We ran PET-OMat-S (machine-learned potential) on Sc2CuC2 (C2/m) (remark: doubtful: it relaxed to a cell whose proportions differ from the given one's by over 8%) and found that its minimum optical phonon frequency ω_min at the Γ point (imaginary modes negative) is 95.19 cm^-1.
We ran HSE06 on Li2TlGaSe2Te2 (P1, no. 1) and found that its calculated minimum direct band gap is 0.515 eV.
We ran EAM (force field) on Co3PdPt2 (Amm2, no. 38) (remark: without LO-TO splitting) and found that its highest optical phonon frequency at Γ is 261 cm^-1.
When C8H20Cu2I2N4S4 (P-1) (at 2 GPa) is calculated with r²SCAN+D3(BJ), the maximum first-shell I–neighbour separation r_max is 2.631 Å and the (V − V0)/V0 is -10.25 %.
We ran HSE06 on FeSi2 (Cmce, no. 64) ((100)-plane biaxial strain: +1.5%) and found that its a is 9.710 Å, its lattice parameter b is 7.765 Å, its c-axis lattice parameter is 7.843 Å, its crystallographic density Dx is 5.032 g/cm3, its mean nearest-neighbor separation is 2.318 Å and its shortest Si nearest-neighbour distance is 2.317 Å. In the lab, FeSi2 (Cmce) shows a = 9.877, b = 7.8, c = 7.832 Å (300 K, neutron powder diffraction, on the paper's own axes). In the lab, unstrained FeSi2 (Cmce) shows a density of 4.93 g/cm³ (298 K, pycnometric).
We ran HSE06 on CuNbO3 (C2/m, no. 12) and found that its calculated Eg is 2.32 eV. Experimentally, CuNbO3 (C2/m) has a band gap of 2.0 eV.
When ordered Cd0.5Zn0.5Se0.5Te0.5 (R3m, no. 160) is calculated with SG4, the ΔEf is -0.39 eV/atom.
When PtIrNi (P3m1, no. 156) is calculated with PBEsol, the volume per atom is 13.4 Å3/atom.
We ran r2SCAN on AgBiTe (C2/c, no. 15) (remark: doubtful: the gap is so narrow that the bands may be inverted) and found that its mh* (harmonic average over directions) is 0.529 m0.
When LiBiO2 (P4/nmm, no. 129) is calculated with rev-vdW-DF2, the ΔEf is -1.61 eV/atom.
We ran MACE-MPA-0 (machine-learned potential) on RbCoO6I (P312, no. 149) and found that its volume per atom is 15.5 Å3/atom.
When Ba2SrScO6 (Fm-3m, no. 225) (at 4 GPa) is calculated with SevenNet-l3i5 (machine-learned potential), the volume per atom is 16.7 Å3/atom.
We ran r²SCAN+SOC on Zr6MoCu (Pmmm, no. 47) and found that its volume per atom is 20.6 Å3/atom.
When Sr2FeIr4Ge3 (P-4m2, no. 115) (same cell size and shape as Ca2FeIr4Ge3) is calculated with r2SCAN, the total magnetic moment per atom is 0.36 Bohr magnetons per atom.
We ran r2SCAN on Zr2NiS4 (Cm, no. 8) (-4.5% uniaxial deformation along [010], cell otherwise fixed) and found that its mean nearest-neighbor separation is 2.340 Å, its shortest Zr nearest-neighbour distance is 2.539 Å and its maximum first-shell Zr–neighbour separation r_max is 2.976 Å.
When Ba3Sc2HfO9 (P-3m1, no. 164) ((0001)-plane biaxial strain: +1%) is calculated with SevenNet-0 (machine-learned potential), the strain-induced change in total energy is 1.877 meV/atom and the average in-plane stress (tensile positive) is 1.999 GPa.
We ran LDA on B2 CoGa (at 5 GPa) and found that its average DOS within approximately ±0.2 eV of the Fermi level is 0.684 states/eV per atom and its mean magnitude of the group velocity on the Fermi surface is 2.749 10⁵ m/s.
When VWS3Se (P3m1, no. 156) (at 6 GPa) is calculated with MS-PBEl, the total magnetic moment per atom is 0.15 Bohr magnetons per atom.
When LiAgPbSe2 (P2/c, no. 13) is calculated with PET-OMat-S (machine-learned potential), the polycrystalline shear modulus in the Voigt-Reuss-Hill approximation is 11.27 GPa, the Young's modulus (Voigt–Reuss–Hill average) is 30.05 GPa, the Hill-averaged Poisson ratio is 0.333, the polycrystalline longitudinal sound velocity is 2.683 km/s, the aggregate shear-wave velocity VS is 1.342 km/s and the ΘD (elastic) is 152.3 K.
When ZnInAsTe (R3m, no. 160) is calculated with LDA, the ΔEf is -0.24 eV/atom.
When Ag3InAl2Se6 (I2_12_12_1, no. 24) is calculated with SG4, the calculated Eg is 0.70 eV.
We ran vdW-DF2 on Zr2Ag (I4/mmm, no. 139) and found that its volume per atom is 22.7 Å3/atom. Measurements on it find a volume of 21.08 Å³/atom (diffraction).
When ScHf3C2Te2 (P-6m2) is calculated with LDA (remark: doubtful: it includes the strain energy of another functional's geometry), the ΔEf is -0.95 eV/atom.
We ran TM on pyrite-type SiP2 and found that its volume per atom is 15.1 Å3/atom. When it is measured, the volume is 15.36 Å³/atom (diffraction).